trigonal Y2O2S: theory against experiment

Band gap
- calculated, hybrid DFT (HSE06): 4.14 eV
- calculated, vdW-DF-cx: 2.85 eV
- calculated, RPBE: 3.10 eV
- calculated, PBE0: 4.87 eV
- calculated, GW (G0W0@PBE): 4.62 eV
- calculated, DD-RSH-CAM with spin-orbit coupling: 4.85 eV
- calculated, r2SCAN0: 5.10 eV
- calculated, DFT (PBE): 3.00 eV
- calculated, DFT (r2SCAN): 3.41 eV
- calculated, GW (G0W0@r2SCAN): 4.85 eV
- calculated, evGW0: 4.86 eV
- calculated, DFT (PBEsol): 2.88 eV
- calculated, DFT (LDA): 2.78 eV
- calculated, r2SCAN+rVV10: 3.39 eV
- lab: 4.6 eV
- lab: 4.7 eV
- lab: 4.8 eV

Density
- calculated, DFT (PBEsol): 5.016 g/cm³
- calculated, hybrid DFT (HSE06): 4.92 g/cm³
- calculated, DFT (PBE): 4.842 g/cm³
- calculated, rev-vdW-DF2: 4.92 g/cm³
- calculated, r2SCAN+rVV10: 4.93 g/cm³
- calculated, DFT (r2SCAN): 4.89 g/cm³
- calculated, r2SCAN0: 4.93 g/cm³
- calculated, optB86b-vdW: 4.93 g/cm³
- lab: 4.86 g/cm³ (trigonal, 293 K)
- lab: 4.9 g/cm³ (Tb-activated phosphor)
- lab: 4.89 g/cm³ (hexagonal)

Static dielectric constant
- calculated, DFT (PBEsol): 13.66
- calculated, DFT (r2SCAN): 13.2
- calculated, DFT (PBE): 14.6
- lab: 18 (approximate)